DFT results

anatase O2Ti / LDA+U / cell volume per atom 11.5 Å3/atom; vs experiment: volume 11.36 Å³/atom (diffraction)
O5TiW (Pmn2_1, No. 31), -0.5% (010) biaxial strain / PBE / cell volume per atom 13.4 Å3/atom